1. D019 Co3Mo: DFT (PBEsol) total magnetic moment per atom 0.19 μ_B/atom
2. As2 U1 (Pnma), +3.6% biaxial strain in the (100) plane: HSE06 hybrid DFT total magnetic moment per atom 0.67 μ_B/atom
3. Ca1 O4 Ru1 (I41/amd): vdW-DF-cx total magnetic moment per atom 0.00 μ_B/atom
4. Mn1 S1 (R-3m): DFT-LDA total magnetic moment per atom 0.00 μ_B/atom
5. Li1 O6 Ru1 Y2 (C2/m): DFT (PBEsol) total magnetic moment per atom 0.30 μ_B/atom
6. Ag1 Co1 Cu4 Sn2 (Pmm2), +2% biaxial strain in the (010) plane, other dimensions held: optPBE-vdW (remark: doubtful) total magnetic moment per atom 0.12 μ_B/atom
7. Fe6 Ga1 Ir1 (R-3m): DFT (PBEsol) total magnetic moment per atom 1.85 μ_B/atom
8. Co3 Fe2 Sn1 (P-3m1): mBEEF total magnetic moment per atom 1.81 μ_B/atom
9. CrHfF6 (I4/mmm), spins alternating (101) planes: SCAN+rVV10 total magnetic moment per atom 0.00 μ_B/atom
10. Mn1 Pt6 Ru1 (Fm-3m): r2SCAN meta-GGA total magnetic moment per atom 0.00 μ_B/atom
11. Mn1 Ni4 Pd1 (F-43m), spins up-up-down-down: BEEF-vdW total magnetic moment per atom 0.00 μ_B/atom
12. MnCoB2 (Pmc21): mBEEF total magnetic moment per atom 0.54 μ_B/atom; vs expt.: Co0.5Mn0.5B (alloy, Pnma): saturation moment per atom 0.4245 μB (VSM)
13. AlB2-type CrB2: BLYP total magnetic moment per atom 0.52 μ_B/atom
14. Co1 Fe3 Mn2 (C2/m), +1.6% biaxial strain in the (001) plane: OFR2 (remark: doubtful) total magnetic moment per atom 0.23 μ_B/atom
15. Co1 Mn1 Rh1 Si1 (F-43m), -2% biaxial strain in the (001) plane: TM total magnetic moment per atom 1.25 μ_B/atom
16. Ag1 Cu5 Ti2 W2 (P4mm): DFT (PBEsol) total magnetic moment per atom 0.04 μ_B/atom